{"formula": "LaYAl₂O₆", "sg": "No. 155", "xc": "HSE06@PBE", "calculated bandgap energy [eV]": 6.68}
{"formula": "Bi₂SeTe₂", "sg": "No. 166", "xc": "PBE+D3(BJ)", "remark": "doubtful: the gap is so narrow that the bands may be crossed or inverted", "calculated bandgap energy [eV]": 0.05, "experimental value": "band gap 0.3 eV (kawazulite, rhombohedral tetradymite-type, single crystal, 295 K, infrared reflectance with Kramers-Kronig analysis)"}
{"formula": "SrC₂-II", "sg": "No. 15", "case": "uniaxial strain ∥ [001]: -1%", "xc": "PBE0@PBE", "calculated bandgap energy [eV]": 4.27}
{"formula": "ordered Sn₀.₂₅Si₀.₂₅Ge₀.₅", "sg": "No. 42", "case": "+3% equibiaxial strain in (001), other strain components zero", "xc": "optB88-vdW", "calculated bandgap energy [eV]": 0.00}
{"formula": "In₂GaAlS₆", "sg": "No. 187", "case": "at 1 GPa", "xc": "HSE06@PBE", "calculated bandgap energy [eV]": 1.38}
{"formula": "Sr₂NBr", "sg": "No. 166", "xc": "PW91", "calculated bandgap energy [eV]": 1.82}
{"formula": "SnZnSe₂", "case": "freestanding sheet, same cell size and shape as SnZnS₂", "xc": "HSE06@PBE", "calculated bandgap energy [eV]": 1.62}
{"formula": "ordered MoS₁.₅Se₀.₅", "sg": "No. 156", "case": "uniaxially strained by +1% along [112̄0], zero transverse strain", "xc": "GW (G0W0 from PBE)", "calculated bandgap energy [eV]": 1.12, "experimental value": "MoS1.5Se0.5 (alloy, P63/mmc): optical gap 1.79 eV (1 layer, photoluminescence)"}
{"formula": "Pd₂FeCo", "sg": "No. 25", "xc": "LAK", "calculated bandgap energy [eV]": 0.00}
{"formula": "hexagonal diamond Si", "sg": "No. 194", "case": "uniaxial strain ∥ [11̄00]: +1.2%", "xc": "LDA", "calculated bandgap energy [eV]": 0.18, "experimental value": "unstrained Si (4-layer polytype, P63/mmc): band gap 1.2 eV (optical transmission)"}
{"formula": "AlB₂N₃", "sg": "No. 194", "xc": "r²SCAN", "calculated bandgap energy [eV]": 2.88}
{"formula": "ordered Mg₀.₅Zn₀.₅Cl₂", "sg": "No. 115", "case": "uniaxial strain ∥ [110]: +2%", "xc": "GW (G0W0 from PBE)", "calculated bandgap energy [eV]": 6.69}